Relaxed structures from a DFT study of Se on O's site in SnO2 (P42/mnm)

They can include metastable forms and reference structures, such as a clean host or a free molecule. Learned potentials proposed many of the starting structures, and made any amorphous part.

A periodic cell (O47SeSn24, charge +2), relaxed in r2SCAN with forces of up to 0.44 eV/Å left:
72
Lattice="9.5187 0 0 0 9.5187 0 0 0 9.6027" pbc="T T T"
O 8.105 3.238 0.004
O 3.255 3.28 0.008
Sn 0.029 4.757 0.011
O 1.464 6.22 0.021
O 8.048 7.94 0.009
Sn 4.809 9.467 0.005
Se 1.456 0.514 0.274
O 5.627 3.856 1.548
O 3.949 0.963 1.585
O 0.937 3.84 1.619
O 3.816 5.633 1.624
O 8.557 5.624 1.588
Sn 2.437 7.105 1.596
Sn 7.103 7.052 1.616
O 5.756 8.598 1.607
O 1.129 8.794 1.596
Sn 2.419 2.432 1.696
Sn 7.091 2.514 1.673
O 8.428 0.964 1.809
O 8.145 8.02 3.144
Sn 4.798 0.009 3.209
O 6.154 1.549 3.228
O 3.339 3.295 3.249
O 8.057 3.363 3.24
Sn 0.015 4.791 3.217
Sn 4.776 4.754 3.221
O 6.211 6.213 3.22
O 1.415 6.302 3.168
O 3.365 8.053 3.171
Sn 9.5 0.037 3.256
O 1.431 1.478 3.256
O 3.817 0.883 4.806
O 8.592 0.931 4.846
Sn 2.375 2.343 4.813
Sn 7.137 2.395 4.816
O 0.945 3.827 4.797
O 5.709 3.883 4.807
O 3.831 5.713 4.764
O 8.627 5.713 4.807
Sn 2.41 7.17 4.783
Sn 7.185 7.161 4.782
O 0.972 8.623 4.771
O 5.748 8.628 4.791
O 3.367 3.352 6.298
O 6.141 1.542 6.397
O 8.034 3.403 6.368
Sn 0.04 4.762 6.388
Sn 4.757 4.836 6.361
O 1.502 6.174 6.356
O 6.213 6.228 6.372
O 3.335 8.066 6.409
O 8.054 8.06 6.395
Sn 0.053 9.475 6.392
Sn 4.791 9.514 6.396
O 1.523 1.451 6.479
O 8.514 1.069 7.76
Sn 2.56 2.519 7.886
Sn 7.085 2.536 7.929
O 0.783 8.443 7.914
O 3.901 0.97 8.046
O 0.947 3.763 8.033
O 5.584 3.848 8.018
O 8.602 5.625 8.008
O 3.76 5.659 7.974
Sn 7.147 7.072 7.957
Sn 2.318 7.159 7.975
O 5.754 8.613 7.999
Sn 8.528 0.298 9.549
O 6.499 1.279 9.587
Sn 4.689 4.823 9.584
O 6.185 6.202 9.573
O 3.385 7.983 9.589

A periodic cell (O47SeSn24, charge +3, atomic moments summing to 0.8 μB), relaxed in r2SCAN with forces of up to 0.21 eV/Å left:
72
Lattice="9.5187 0 0 0 9.5187 0 0 0 9.6027" pbc="T T T"
O 8.079 3.245 0.021
O 1.381 6.236 0.01
O 6.221 6.288 0.021
O 3.342 7.923 0.029
O 8.126 7.939 0.025
Sn 9.41 9.456 0.006
O 3.478 3.371 0.101
Sn 9.469 4.786 0.071
Sn 4.732 4.989 0.104
Sn 4.821 9.307 0.052
O 3.799 0.827 1.546
O 8.496 0.925 1.553
Sn 2.419 2.371 1.641
Sn 7.049 2.417 1.614
O 0.944 3.83 1.588
O 5.73 3.956 1.607
Sn 2.308 7.165 1.639
O 0.968 8.745 1.577
O 8.533 5.611 1.654
O 3.756 5.718 1.697
Sn 7.174 7.122 1.659
O 5.78 8.624 1.67
Sn 4.703 0.004 3.223
Sn 9.478 0.082 3.214
O 6.089 1.524 3.208
O 3.368 3.246 3.229
O 8.075 3.222 3.22
Sn 9.515 4.69 3.221
Sn 4.757 4.769 3.22
O 1.346 6.255 3.206
O 6.181 6.255 3.221
O 8.149 8.043 3.206
O 3.262 8.078 3.221
O 1.415 1.507 3.276
O 8.431 0.871 4.841
Sn 2.426 2.393 4.843
Sn 7.046 2.397 4.816
O 0.987 3.855 4.846
O 5.721 3.942 4.835
O 8.545 5.607 4.789
O 3.752 5.705 4.75
Sn 2.298 7.148 4.793
Sn 7.18 7.124 4.772
O 5.765 8.625 4.77
O 0.934 8.679 4.815
O 3.779 0.85 4.899
Sn 4.729 4.969 6.337
O 1.23 1.569 6.44
O 8.082 3.24 6.401
O 3.448 3.343 6.369
Sn 9.483 4.759 6.371
O 1.381 6.223 6.435
O 6.214 6.284 6.404
O 3.323 7.933 6.4
O 8.131 7.935 6.402
Sn 4.803 9.315 6.385
Sn 9.429 9.454 6.381
O 5.939 1.595 6.553
O 3.76 0.563 8.028
O 8.408 0.757 7.995
Sn 7.229 2.388 8.012
Sn 4.14 2.477 8.04
O 5.638 3.871 8.012
O 8.559 5.564 8.014
O 3.796 5.683 8.015
Sn 2.33 7.133 8.018
Sn 7.198 7.091 8.01
O 5.794 8.553 8.014
O 0.968 8.696 8.021
O 0.845 3.731 8.051
Se 1.482 2.075 8.171
O 5.948 1.595 9.485

A periodic cell (O47SeSn24, charge +4), relaxed in r2SCAN with forces of up to 0.25 eV/Å left:
72
Lattice="9.5187 0 0 0 9.5187 0 0 0 9.6027" pbc="T T T"
O 6.385 1.37 0
O 3.259 3.232 0
O 8.087 3.262 0
Sn 0.044 4.74 0
Sn 4.717 4.785 -0.001
O 1.489 6.198 -0.001
O 6.171 6.189 -0.001
O 8.098 7.862 -0.001
O 1.033 8.659 1.462
O 3.837 0.934 1.567
O 0.958 3.767 1.589
O 5.593 3.853 1.587
O 3.809 5.613 1.617
O 8.595 5.599 1.593
Sn 7.122 7.017 1.627
Sn 2.436 7.071 1.612
O 5.803 8.648 1.564
Sn 2.545 2.512 1.734
Sn 7.113 2.592 1.696
O 8.496 1.053 1.775
O 1.496 1.433 3.134
O 8.153 8.04 3.13
Sn 4.811 0.004 3.203
Sn 9.508 0.039 3.223
O 6.153 1.552 3.194
Sn 0.044 4.776 3.221
O 6.219 6.248 3.24
O 1.433 6.29 3.192
O 3.359 8.062 3.162
O 3.368 3.334 3.312
O 8.064 3.39 3.265
Sn 4.78 4.813 3.251
O 3.817 0.868 4.801
O 8.587 0.953 4.8
Sn 2.37 2.318 4.801
Sn 7.113 2.398 4.801
O 0.964 3.818 4.8
O 5.723 3.901 4.801
O 3.822 5.738 4.8
O 8.66 5.736 4.801
Sn 2.409 7.203 4.8
Sn 7.229 7.184 4.801
O 0.968 8.669 4.801
O 5.793 8.652 4.801
O 3.368 3.334 6.289
O 8.064 3.391 6.337
Sn 4.811 0.003 6.399
Sn 9.507 0.04 6.378
O 6.155 1.551 6.408
Sn 0.045 4.775 6.38
Sn 4.779 4.813 6.35
O 6.218 6.248 6.362
O 1.437 6.286 6.407
O 3.36 8.061 6.438
O 1.492 1.437 6.468
O 8.154 8.04 6.472
O 8.497 1.055 7.828
Sn 2.546 2.512 7.867
Sn 7.114 2.592 7.905
O 3.838 0.934 8.033
O 0.958 3.766 8.014
O 5.591 3.851 8.014
O 3.809 5.612 7.985
O 8.596 5.598 8.008
Sn 7.123 7.016 7.974
Sn 2.437 7.07 7.987
O 5.805 8.649 8.038
O 1.031 8.655 8.139
Se 1.173 0.151 9.6
Sn 8.135 0.276 9.602
O 3.315 8.038 9.601
Sn 4.748 9.486 9.601

A periodic cell (O95SeSn48, charge +4), relaxed in r2SCAN:
144
Lattice="-9.5187 -9.5187 0 9.5187 -9.5187 0 0 -9.5187 9.6027" pbc="T T T"
O -1.431 -15.81 0
Sn -4.778 -14.252 0
Sn 0.017 -14.302 0
O 1.473 -12.879 0
O -3.296 -12.842 0
O 3.326 -11.053 0
O -6.227 -10.972 0
O -1.441 -11.01 0
Sn 4.697 -9.581 0
Sn -4.719 -9.535 0
Sn 0.008 -9.537 0
Se -8.364 -9.388 0
Sn 8.109 -9.268 0
O 6.383 -8.171 0
O -3.325 -8.059 0
O 1.488 -8.092 0
O -6.307 -6.319 0
O -1.465 -6.217 0
O 3.342 -6.226 0
Sn -4.784 -4.807 0
Sn 0.022 -4.797 0
O -3.353 -3.361 0
O 1.473 -3.311 0
O -1.433 -1.673 0
O -8.498 -10.391 1.468
O 0.914 -15.318 1.589
O -3.866 -15.167 1.59
O -5.654 -13.371 1.614
O -0.92 -13.425 1.604
O 3.792 -13.432 1.602
Sn -7.082 -11.983 1.613
Sn 7.102 -12.039 1.628
Sn -2.366 -11.921 1.598
Sn 2.372 -11.929 1.603
O -3.846 -10.464 1.603
O 0.937 -10.471 1.588
O 5.808 -10.41 1.556
O -5.736 -8.618 1.585
O -0.926 -8.612 1.583
O 3.888 -8.601 1.584
Sn -2.374 -7.152 1.589
Sn 2.402 -7.15 1.582
O -3.891 -5.731 1.605
O 0.959 -5.687 1.599
O -0.919 -3.883 1.594
Sn -2.408 -16.474 1.718
O -1.023 -18.012 1.781
Sn 2.514 -16.56 1.753
O -1.403 -20.524 3.146
O 1.471 -17.613 3.185
O -3.339 -17.522 3.224
O -6.191 -15.75 3.179
Sn -4.76 -14.271 3.232
Sn 0.026 -14.277 3.229
Sn 4.773 -14.265 3.219
O -8.089 -12.786 3.191
O -3.287 -12.832 3.203
O 1.471 -12.842 3.207
O 6.206 -12.825 3.239
O -6.221 -10.977 3.189
O -1.429 -10.997 3.184
O 3.345 -10.999 3.174
Sn -4.75 -9.547 3.21
Sn 0.003 -9.532 3.166
Sn 4.796 -9.529 3.194
O -3.329 -8.073 3.171
O 1.468 -8.095 3.16
O -1.462 -6.219 3.177
Sn 0.017 -4.785 3.196
Sn -0.028 -19.021 3.264
O -1.449 -15.684 3.291
O 3.337 -15.72 3.324
Sn 2.38 -7.185 4.734
Sn -2.398 -7.148 4.75
O -0.89 -22.863 4.779
Sn -2.337 -21.415 4.814
Sn 2.392 -21.404 4.807
O -3.789 -19.959 4.787
O 0.936 -19.951 4.806
O 3.828 -18.156 4.807
O -0.934 -18.116 4.843
O -3.823 -15.191 4.808
O 0.944 -15.232 4.813
O 5.696 -15.191 4.794
O -5.687 -13.339 4.799
O -0.89 -13.345 4.823
O 3.832 -13.338 4.804
Sn -2.337 -11.896 4.788
Sn 2.392 -11.885 4.795
O -3.789 -10.441 4.815
O 0.936 -10.432 4.797
O -0.934 -8.598 4.76
O 3.828 -8.637 4.795
O 0.944 -5.713 4.789
Sn -2.398 -16.666 4.853
Sn 2.38 -16.703 4.868
O -6.182 -15.72 6.278
O 8.07 -15.684 6.312
Sn -0.028 -9.502 6.338
Sn 0.025 -23.796 6.373
O 1.471 -22.361 6.396
O -1.429 -20.515 6.418
O 3.345 -20.518 6.428
Sn -4.75 -19.066 6.392
Sn 0.003 -19.051 6.437
Sn 4.795 -19.047 6.408
O -3.33 -17.591 6.431
O 1.468 -17.614 6.442
O 6.178 -17.521 6.378
O 3.328 -15.75 6.424
O -1.461 -15.737 6.426
Sn -4.746 -14.266 6.383
Sn 0.017 -14.304 6.407
Sn 4.759 -14.271 6.37
O -3.312 -12.825 6.364
O 1.43 -12.786 6.412
O 6.231 -12.832 6.4
O 3.297 -10.976 6.414
O 1.472 -8.095 6.418
O -1.403 -11.006 6.456
O 8.495 -18.013 7.821
Sn -7.004 -16.56 7.849
Sn 7.111 -16.475 7.885
O 0.914 -24.836 8.012
O 3.792 -22.951 8.001
O -0.92 -22.944 7.998
Sn -2.366 -21.44 8.005
Sn 2.372 -21.448 7.999
O -3.845 -19.982 8
O 0.937 -19.99 8.014
O 5.808 -19.928 8.046
O -5.737 -18.136 8.018
O -0.926 -18.13 8.019
O 3.888 -18.119 8.018
Sn -2.374 -16.671 8.014
Sn 2.402 -16.669 8.02
O -3.891 -15.25 7.997
O 0.959 -15.206 8.004
O 5.653 -15.166 8.012
O -0.919 -13.402 8.009
O 3.864 -13.371 7.989
Sn -2.416 -12.039 7.974
Sn 2.436 -11.983 7.99
O 1.02 -10.391 8.135
